layered lithium chromium oxide (#166) | MACE-MPA-0 (machine-learned potential) (remark: not the ground state; without LO-TO splitting) | highest optical phonon frequency at Γ: 512 1/cm; vs expt.: highest zone-centre phonon = 589 cm⁻¹ (powder, Raman scattering at ambient conditions)
chromium(II) fluoride (#14) | GGA-PBE (remark: doubtful) | mh* (harmonic average over directions): 8.532 m₀
ReTcB4 (C2/m) | GGA-PBEsol | minimum first-shell distance around Re: 2.219 Å | longest Re–X distance (X = first-shell neighbor): 2.245 Å
SbGaAs2 (#156) | GGA-PBE (remark: doubtful: it includes the strain energy of another functional's geometry) | formation energy from the elements: 0.00 eV/atom
MnPtAgPb (#216) | MACE-MPA-0 (machine-learned potential) | aggregate compressional wave velocity VP: 2.938 km/s | isotropic aggregate VS: 0.892 km/s | Debye temperature ΘD from the average sound velocity: 114.2 K
In2O3 (R3m) | HSE06@PBE | calculated energy gap: 1.83 eV; vs expt.: In2O3 (bixbyite): band gap = 2.7 eV (approximate, at zone centre, ARPES)
iron arsenide (#225) | PET-OMat-S (machine-learned potential) (remark: not the ground state) | average volume per atom: 15.1 A^3/atom; vs expt.: FeAs (Pnma): volume = 13.81 Å³/atom (diffraction)
Na2FeCoAs2 (P-4m2) | PET-OMat-S (machine-learned potential) | B0: 44 GPa
Mg3NiO4 (Pm-3m) | LAK (remark: doubtful) | mh* (harmonic average over directions): 1.228 m₀
Cr3P2O8 (#14) | PBE+U | magnetic moment: 0.31 μB per atom
hcp nickel, relaxed from hcp | GGA-PBEsol | ρ_calc: 9.375 g/cm^3 | mean NN distance: 2.444 Å | lattice constant a: 2.444 Å | lattice constant c: 4.020 Å | shortest Ni–X distance (X any atom): 2.444 Å; vs expt.: a = 2.5, c = 4.09 Å (α, hcp); Ni (cubic, Fm-3m): density = 8.9 g/cm³ (293 K)
zirconium nitride (#194), under biaxial strain of +1.5% in the (0001) plane | PET-MAD-S 1.6 (machine-learned potential) | energy difference ΔE with respect to the unstrained lattice: 8.575 meV/atom | mean in-plane stress σ∥ (positive = tensile): 7.360 GPa